1. hexagonal InGaO3, point defect Ca_In, 1 in 6: PET-OMat-S (machine-learned potential) ΔE_sub -1.50 eV
2. Zr3CuAl3Si2 [P31m], point defect Zn_Al, 1 in 9: PBEsol N(E) within ~0.4 eV of EF 0.457 states/eV per atom
3. (100)-oriented ordered Mg0.5Cd0.5S surface [P-4m2], 18.3 Å film: r2SCAN electron affinity χ 3.81 eV
4. Hf4Zr3C3N4 [Cm], point defect P_C (site 2 of 3), 1 in 9: SOGGA11 (remark: doubtful: it includes the strain energy of another functional's geometry) ΔE_sub 1.49 eV
5. Ga8P5As3 [R3m], neutral As-on-Ga antisite (site 2 of 8), 48-atom cell, from the pure elements: PBEsol defect formation enthalpy ΔHf 2.27 eV
6. CuAuAg7 [P312]: MACE-MPA-0 (machine-learned potential) K0 90 GPa
7. Au3Zn13 [Amm2], neutral point defect Zn_Au (next to 1 Au and 11 Zn), 32-atom cell, Au-rich: r2SCAN+SOC (remark: doubtful) defect formation enthalpy ΔHf 0.82 eV
8. Ta2RuFe3 [P63/mmc], neutral point defect V_Fe, 36-atom cell: HSE06 N(E) within ~0.4 eV of EF 0.595 states/eV per atom, spin polarization ratio near the Fermi energy 18.39 %, total spin magnetic moment of the cell 48.99 μ_B, largest on-site spin moment 3.180 μ_B
9. lanthanum monosilicide [Cmcm]: HSE06 elastic-constant Debye temperature TD 339.5 K; vs experimental value: LaSi (Pnma): Debye temperature = 317 K (ceramic, calorimetric, heat capacity)
10. NbFeIrAl [F-43m], (110) surface, 6.4 Å film: PBEsol (remark: doubtful) total magnetic moment per atom 0.13 Bohr magnetons per atom
11. CrCo5Ga4 [P4/mmm]: PBEsol+DMFT long-time d-shell moment in the paramagnet (maximum over sites) 1.836 μ_B, largest equal-time local magnetic moment of any d shell 2.622 μ_B
12. CoNi2Te2 [Ibam]: MS-B86bl computed VBM–CBM gap 0.00 eV
13. MoRuCoAl9 [P1], neutral point defect Mo_Al (site 3 of 5), 36-atom cell, from the pure elements: r2SCAN (remark: doubtful) defect formation enthalpy ΔHf 0.50 eV
14. Mg2RuH6 [Fm-3m]: DSH computed largest energy gap near the Fermi level 5.528 eV, computed HOMO-LUMO gap 5.528 eV
15. HfZr2S3Se3 [R3], free-standing 2D crystal, 3 layers: HSE06+D3 energy of cleavage 0.25 J m-2
16. ordered K0.2Na0.8I [Immm], neutral point defect K_Na (site 1 of 2), 30-atom cell, from the pure elements: LDA defect formation enthalpy ΔHf -0.38 eV